First-principles data

Ca1 Mo2 O4 (Cmcm), neutral O interstitial (Oᵢ), 42-atom supercell by DFT-r2SCAN -> maximum host-atom displacement 0.669 Å
Ba1 F6 Si1 (R3̄m), (112̄0) surface, 14.4 Å thick by rMS-RPBEl -> ionization potential (IP) 8.7 eV
As4 Ir1 Ni3 Y2 (P4̄m2), Si replacing As (Si_As) (site 1 of 3), site fraction 1/16 by DFT-HSE06 -> ΔE_sub -0.1 eV
Al5 In1 (P4/mmm), (110) surface, 6.3 Å thick by DFT-r2SCAN -> calculated energy band gap 0.0 eV
Ag3 Sn1 (P6₃/mmc) by MACE-MPA-0 (machine-learned potential) -> Hill-averaged shear modulus G_H 17.91 GPa, Hill-averaged Young's modulus 48.98 GPa, C11 85.90 GPa, C12 51.26 GPa, C13 48.29 GPa, C33 85.61 GPa [expt.: Ag3 Sn1 (Pmmn): Young's modulus 78.9 GPa (nanoindentation)]
Co2 Ni2 Ru1 (C2/m), (100) surface, 10.8 Å thick by DFT-PBEsol -> total magnetic moment per atom 0.9 Bohr magnetons per atom
B2 Co1 Ga1 O6 (R3̄) by DFT-PBEsol -> unit-cell edge length a 4.513 Å, unit-cell edge length c 13.91 Å
Al2 Co1 S4 (I4₁/amd), Hg replacing Al (Hg_Al), site fraction 1/8 by DFT-HSE06 (remark: not the ground state; doubtful: the moment doesn't fit the electron count, so bands are partly filled on this k-mesh) -> calculated widest band gap in the vicinity of the Fermi level 0.873 eV, calculated E_gap (HOMO-LUMO) 0.000 eV, total magnetization of the cell 11.75 Bohr magnetons, maximum local spin moment 2.561 Bohr magnetons
3C-SiC (F4̄3m), Cu replacing Si (Cu_Si), site fraction 1/27 by DFT-PBEsol (remark: doubtful) -> total magnetization of the cell 0.182 Bohr magnetons, maximum local spin moment 0.034 Bohr magnetons
WNi2 (P6/mmm), (10-10) surface, 3.5 Å film by DFT-r2SCAN -> γ_surf 2.9 J m⁻²
rock-salt TiN (Fm-3m), Si substituting for Ti, 1 in 27 by DFT-r2SCAN -> ΔE_sub 3.8 eV
Al2 Co3 Ga1 Mn3 Ta3 (Imm2) by MACE-MPA-0 (machine-learned potential) -> bulk elastic modulus 212 GPa